Calculations on SrCrBi [P4/nmm, No. 129] with DFT (r2SCAN) yield a ρ_calc of 6.57 g/cm^3, an energy above the lowest-energy combination of other phases of 152 meV per atom, a cohesive energy of 3.05 eV/atom and a density of states at the Fermi level of 0.01 per eV per atom.

With DFT (PBEsol), we obtain for sodium thioantimonate(III) (Na3SbS3) [R3m, No. 160] a total magnetic moment per atom of 0.00 Bohr magnetons per atom.

With hybrid DFT (HSE06), we obtain for Cs5AuSn4 [P4/n, No. 85] a calculated electronic band gap of 1.00 eV.

Calculations on gallium(III) phosphide (GaP) [P6422, No. 181] with DFT (r2SCAN) yield a total magnetic moment per atom of 0.00 Bohr magnetons per atom.

With DD-RSH-CAM with spin-orbit coupling, we obtain for TlCaI3 [Cmcm, No. 63] a calculated electronic band gap of 4.49 eV.

In experiments on BiI3 (R-3), the smallest direct gap is 1.96 eV (single crystal, spectroscopic ellipsometry). Calculations on rhombohedral BiI3 [R-3] with hybrid DFT (HSE06) yield a calculated minimum direct band gap of 3.09 eV.

With DFT (PBE), we obtain for Sc2Ti3C5 [C2/m] a total magnetic moment per atom of 0.00 Bohr magnetons per atom.

With DFT (r2SCAN), we obtain for Li2CuCrO4 [Imma, No. 74] a calculated electronic band gap of 0.00 eV.

When YBO3 (Cmcm) is measured, the volume is 10.89 Å³/atom (diffraction). With DFT (r2SCAN), we obtain for yttrium borate (YBO3) [P212121, No. 19] a volume of 10.2 Å³ per atom.

With DFT (r2SCAN), we obtain for Cs2CdIBr3 [P4/nmm, No. 129] a calculated minimum direct band gap of 2.76 eV.

Calculations on SeI2O6 [C2/c, No. 15] with r²SCAN+rVV10 yield a ρ_calc of 4.74 g/cm^3, an energy above the lowest-energy combination of other phases of 73 meV per atom and a cohesive energy of 2.88 eV/atom.

Calculations on NaSiBO4 [Pna21] (no spin) with DFT (r2SCAN) yield a ρ_calc of 2.84 g/cm^3 and a cohesive energy of 6.02 eV/atom.